DFT results

* orthorhombic TiNiSi (space group Pnma, orthorhombic): PBEsol volume per atom 12.8 Å^3/atom; vs measured: volume = 13.19 Å³/atom (diffraction)
* LiHfCo2H6 (space group Fm-3m): r2SCAN ρ 7.42 g/cm^3, cohesion energy 3.41 eV/atom, D(EF) 0.19 per eV per atom
* cubic LiCoH3 (space group Pm-3m, cubic): r2SCAN volume per atom 6.7 Å^3/atom
* rhombohedral Ca2AsBr (space group R-3m, rhombohedral): HSE06 calculated Eg (direct) 2.25 eV
* orthorhombic TiCoSi (space group Pnma, orthorhombic): HSE06 calculated Eg 0.00 eV
* monoclinic Li3InCl6: r2SCAN+rVV10 volume per atom 20.5 Å^3/atom
* tetragonal KMn2P2 (space group I4/mmm, tetragonal): r2SCAN B0 31 GPa
* hexagonal Ir6Sn5B2 (space group P-62m, hexagonal): PBE enthalpy of formation -0.27 eV/atom
* CrVO4-type TiPO4 (space group Cmcm): r2SCAN+U net magnetization 0.00 μ_B/atom
* hexagonal H3SiAsO6 (space group P6_3, hexagonal): r2SCAN+rVV10 calculated Eg (direct) 4.98 eV
* InGaO3 II: HSE06 calculated Eg 3.31 eV; vs measured: InGaO3 (β-Ga2O3 type, C2/m): band gap = 3.3 eV (approximate)
* monoclinic As2SeS2 (space group Cc, monoclinic): r2SCAN+rVV10 net magnetization 0.00 μ_B/atom